DFT results

formula; symmetry; system; functional; calculated E_gap [eV]; experimental value
(112̄0)-oriented PdFe surface; R3̄m, rhombohedral; film 9.3 angstroms in thickness; DFT-LDA; 0.00; -
rhombohedral Bi₂Se₃; R3̄m, rhombohedral; sheet, number of layers: 2; HSE06 hybrid DFT; 0.91; Bi2Se3 (tetradymite-type layered, R-3m): optical gap = 0.82 eV (few layers, film, 2 layers, optical absorption)
1T-HfSe2; P-3m1; -; HSE06 hybrid DFT; 0.89; band gap = 1.13 eV
TaNO; C2/m; (001) surface, 19.2 Å film; DFT (PBE); 1.67; bulk TaNO (C2/m): optical gap = 2.15 eV (roughly, at an unstated temperature)
HgZn5Te6; Cm; (010) surface, 6.5 Å film; PBEsol+D3; 1.68; -
massicot (PbO); -; sheet, number of layers: 2; r2SCAN meta-GGA; 2.81; bulk PbO (massicot (β), Pbcm): band gap = 2.8 eV (approximate value)
SbN; -; sheet; HSE06 hybrid DFT; 2.64; -
(100)-oriented CuCo₂ surface; C2/m, monoclinic; film 9.0 angstroms in thickness; DFT-LDA; 0.00; -
Al₂LiNaSi₄O₁₂; C2, monoclinic; -; HSE06@PBE; 7.43; -
BP; P63/mmc; sheet, 1 layer; HSE06 hybrid DFT; 1.38; bulk BP (adamantine, F-43m): band gap = 2.0 eV (300 K)
Ga₂NbSc; P4/mmm, tetragonal; -; DFT (PBEsol); 0.00; -
MgCuAl2; -; (001) film, about 11 Å thick; r2SCAN+D4; 0.00; -
BiCu₄As₃S₄; Pm, monoclinic; -; r2SCAN meta-GGA; 0.00; -
ordered Mg₀.₅Hg₀.₅S; R3m, rhombohedral; -; WC; 0.68; -
ordered Sc₀.₅Al₀.₅N; C2/m, monoclinic; -; HSE06 hybrid DFT; 1.95; -
(101̄0)-oriented InGa₂N₃ surface; P3̄m1, trigonal; film 10.7 angstroms in thickness; DFT-LDA; 0.00; -